First-principles data

formula	space group	case	expt.	theory	result
triclinic BPO4	P1	-2% equibiaxial strain in (001)	BPO4 (tetragonal, I-4): density = 2.807 g/cm³ (X-ray density, hydrothermally grown)	PBEsol	lattice constant a 4.370 Å; lattice constant b 4.434 Å; lattice constant c 10.26 Å; density 3.014 g/cm³; mean distance to the nearest neighbour 1.460 Å; shortest distance from O to its first shell of neighbours 1.338 Å
TiMoN2	P-6m2	-	-	PET-MAD-S 1.6 (machine-learned potential)	elastic constant C44 168.6 GPa; Poisson's ratio (Hill average) 0.208; longitudinal speed of sound in a polycrystal 7.921 km/s; transverse speed of sound in a polycrystal 4.809 km/s; elastic Debye temperature 744.0 K
orthorhombic tridymite (SiO2)	C222_1	-	volume = 15.08 Å³/atom (diffraction)	non-SCC DFTB (tight binding)	volume 13.9 Å³/atom
hexagonal Na4NBr	P-6m2	-	-	PBE	lowest optical phonon at the zone centre (negative if imaginary) -138.4 cm⁻¹
orthorhombic W2MoSi6	C222	-1% equibiaxial strain in (001)	-	PBEsol	energy relative to the unstrained cell 3.867 meV/atom; mean in-plane stress, positive in tension -4.671 GPa
cubic ZrO2	Fm-3m	at the lattice parameters of CeO2	ZrO2 (cubic, Fm-3m): bulk modulus = 239 GPa (film, nanostructure, nanocrystalline, 5-10 nm grains, stabilizer-free, derived from indentation, nanoindentation)	PBEsol	bulk modulus 101 GPa
tetragonal Pb2TiMnO6	P4/mmm	uniaxially strained by -2.4% along [110]	-	LDA	mean transverse strain 0.697 %
tetragonal CaNiPCl	I-4m2	-	-	MACE-MPA-0 (machine-learned potential)	lowest optical phonon at the zone centre (negative if imaginary) -213.9 cm⁻¹